r²SCANh predicts that Zn15Ge17As8P24 (P1) (non-spin-polarized) has a density of 4.49 g/cm³.

HSE06 hybrid DFT gives GdFeO3-type YTiO3 a magnetic moment of 0.20 μB per atom. In the lab, it shows a net moment of 0.168 μB/atom (in a field of 7 T along the easy axis, at 5 K, by SQUID magnetometry, on a single crystal).

a search for hops corrected in HSE06 (with a learned potential, which alone relaxed some or all structures) gives Ga4V2O9 (P-3c1) a migration barrier for interstitial H along the easiest path, by HSE06 of 0.774 eV.

r²SCAN+rVV10 gives BiInTe2 (R3m) a bulk modulus of 27 GPa.

r2SCAN meta-GGA gives Mn8Ge (Fmmm) a volume of 14.8 Å³ per atom.

r2SCAN meta-GGA gives Dy2InGe2 (P4/mbm) a density of 8.63 g/cm³, an energy above competing phases of -1 meV/atom and a states at Fermi level of 0.44 per eV per atom.

r2SCAN meta-GGA gives Ba2O(OH)2 (C2/m) a density of 5.02 g/cm³, an energy above competing phases of 19 meV/atom and a cohesive energy of 4.62 eV/atom.

r²SCAN+D4 predicts that 2H-TaSe2 (P63/mmc) has a shear modulus of 25 GPa and a Young's modulus of 64 GPa.

r2SCAN meta-GGA gives the Li3Pd3Be2 (10-10) surface (P-62m) a surface energy of 1.04 J/m².

r2SCAN meta-GGA gives TiV2 (I4/mmm) a largest atomic moment of 1.78 μB, a magnetisation of 0.00 T, a size of the spin polarisation at Fermi level of 0.00 % and a lead of parallel spins over the best other order of -99 meV per magnetic atom.

r²SCAN+rVV10 gives Sc3InS6 (R3) a density of 3.45 g/cm³, an energy above competing phases of 40 meV/atom and a cohesive energy of 5.17 eV/atom.

r2SCAN meta-GGA predicts that the Ba4PdIn3 (001) surface (Pmm2) has an adsorption energy of whole H2S in r2SCAN of -0.64 eV.